hybrid DFT (HSE06) run on ZrHf4Co (P4/mmm), on the lattice of ZrTi4Co finished: density of electronic states g(E) within roughly 0.2 eV on either side of the Fermi level = 0.644 states/eV per atom
DFT (PBEsol) run on CoPd (Pmma), +1.5% biaxial strain in the (001) plane finished: density of electronic states g(E) within roughly 0.2 eV on either side of the Fermi level = 1.156 states/eV per atom, Fermi-surface average of vF = 2.585 10⁵ m/s, spin polarization around the Fermi energy = -76.86 %, largest single-site spin moment (m_max) = 1.914 μB, magnetocrystalline anisotropy energy (positive for an easy axis) = 0.012 meV per atom, MAE density (easy axis if positive) = 0.153 MJ/m³ [measured: unstrained CoPd (alloy, Fm-3m): ordered moment = 2 μB (for Co, neutron diffuse scattering)]
DFT (PBEsol) run on TaV2CrN4 (R3m), on the lattice of TaNb2CrN4 (remark: doubtful) finished: density of electronic states g(E) within roughly 0.2 eV on either side of the Fermi level = 0.536 states/eV per atom, spin polarization around the Fermi energy = -33.95 %, largest single-site spin moment (m_max) = 1.998 μB
DFT (r2SCAN) run on Ca2CuRh3 (R-3m) finished: density of electronic states g(E) within roughly 0.2 eV on either side of the Fermi level = 0.923 states/eV per atom
BEEF-vdW run on LiSmPd2P2 (No. 164), -2.4% axial strain in the [1-100] direction finished: density of electronic states g(E) within roughly 0.2 eV on either side of the Fermi level = 1.442 states/eV per atom, spin polarization around the Fermi energy = 66.16 %, largest single-site spin moment (m_max) = 5.366 μB
r2SCAN+SOC run on Sc4LiCu2Zn (R-3m) finished: density of electronic states g(E) within roughly 0.2 eV on either side of the Fermi level = 0.799 states/eV per atom
DFT (PBEsol) run on MnNi2 (No. 12) finished: density of electronic states g(E) within roughly 0.2 eV on either side of the Fermi level = 1.280 states/eV per atom, spin polarization around the Fermi energy = 15.49 %, largest single-site spin moment (m_max) = 2.938 μB
MS-PBEl run on BaZrPd2Sb2 (No. 164), ε_biax = +3% in the (0001) plane, all other strains zero finished: density of electronic states g(E) within roughly 0.2 eV on either side of the Fermi level = 0.547 states/eV per atom, energy relative to the unstrained structure = 27.03 meV per atom, avg. in-plane stress (+ = tension) = 5.420 GPa
DFT (PBEsol) run on Ta4CuAgGa2 (Pm) finished: density of electronic states g(E) within roughly 0.2 eV on either side of the Fermi level = 0.491 states/eV per atom
hybrid DFT (HSE06) run on V7Ir (No. 139) finished: density of electronic states g(E) within roughly 0.2 eV on either side of the Fermi level = 0.655 states/eV per atom
rev-vdW-DF2 run on PdNiPtSi2 (No. 26) finished: density of electronic states g(E) within roughly 0.2 eV on either side of the Fermi level = 0.152 states/eV per atom
DFT (r2SCAN) run on Pd2Sn3 (No. 164), at the lattice parameters of Pd2In3 finished: density of electronic states g(E) within roughly 0.2 eV on either side of the Fermi level = 0.438 states/eV per atom
r2SCAN-L run on Ca2MgNi4In3 (No. 115) finished: density of electronic states g(E) within roughly 0.2 eV on either side of the Fermi level = 0.611 states/eV per atom
WC run on ordered In0.75Ga0.25As0.75P0.25 (No. 123) finished: density of electronic states g(E) within roughly 0.2 eV on either side of the Fermi level = 0.523 states/eV per atom
hybrid DFT (HSE06) run on Pd7Cd (No. 225) (remark: doubtful) finished: density of electronic states g(E) within roughly 0.2 eV on either side of the Fermi level = 1.114 states/eV per atom
r2SCAN-L run on LuGa2Al2 (No. 139), +2% (001) biaxial strain finished: density of electronic states g(E) within roughly 0.2 eV on either side of the Fermi level = 0.458 states/eV per atom, avg. in-plane stress (+ = tension) = 2.281 GPa